(100)-oriented tetragonal TaW6 surface (I4/mmm), 7.9-Å-thick slab; DFT-PBEsol; calculated band gap 0.00 eV
monoclinic MnZrS3 (P2_1/m); DFT (r2SCAN); calculated band gap 0.32 eV
(11-20)-oriented rhombohedral Pd2NiGe4 surface (R-3m), 3.9-Å-thick slab; HSE12s; calculated band gap 0.00 eV
VGeO4 (I41md), (110) surface, 8.9 Å film; mBEEF; calculated band gap 0.56 eV
(110)-oriented tetragonal BeCN2 surface (I-42d), 8.1-Å-thick slab; HSEsol; calculated band gap 5.90 eV
Ba3NiRu2Ir3As6 (F222); hybrid DFT (HSE06); calculated band gap 0.00 eV
ZrIrSb (P-42m); HSE12s+SOC; calculated band gap 0.00 eV [observed: ZrIrSb (F-43m): optical gap = 1.9 eV (diffuse reflectance)]
(010)-oriented monoclinic ordered BeHg0.5Zn0.5S2 surface (Cm), 7.3-Å-thick slab; hybrid DFT (HSE06); calculated band gap 3.34 eV
(11-20)-oriented β-Po surface, 11.9-Å-thick slab; DFT (r2SCAN) (remark: doubtful); calculated band gap 0.00 eV [observed: bulk Po (β, simple rhombohedral, R-3m): band gap = 0 eV (metallic, no gap)]
(10-11)-oriented trigonal Sc2Hf3N4 surface (P-3m1), 8.1-Å-thick slab; hybrid DFT (HSE06); calculated band gap 0.00 eV
(010)-oriented monoclinic HgZn2Se3 surface (Cc), 6.2-Å-thick slab; HSE03; calculated band gap 2.11 eV
orthorhombic ordered Ba0.5Sr0.5InP (Imma); DFT (r2SCAN); calculated band gap 0.00 eV